When PbHgSSe [P63mc] is calculated with HSE06, the atomic volume is 32.4 Å³/atom.
We ran HISS on AlCu3S4 [I-42m] (+2.25% uniaxial strain along [001]) and found that its atomic volume is 18.0 Å³/atom.
When ZnLiPO4 [I-4] is calculated with PBEsol, the atomic volume is 11.8 Å³/atom. In the lab, ZnLiPO4 (Cc) shows a volume of 12.02 Å³/atom (diffraction).
We ran PBEsol on ScNbO4 [C2/c] and found that its atomic volume is 10.8 Å³/atom.
When Ga4IrRu3 [Im-3m] is calculated with r2SCAN, the atomic volume is 13.6 Å³/atom.
We ran r2SCAN on ScLaOTe2 [P4/nmm] and found that its atomic volume is 26.3 Å³/atom.
When ScTiInAl [I4/mmm] is calculated with HSE06, the atomic volume is 19.5 Å³/atom.
When Al4GaN2As3 [R3m] (+0.75% biaxial strain in the (0001) plane) is calculated with r2SCAN, the atomic volume is 17.7 Å³/atom.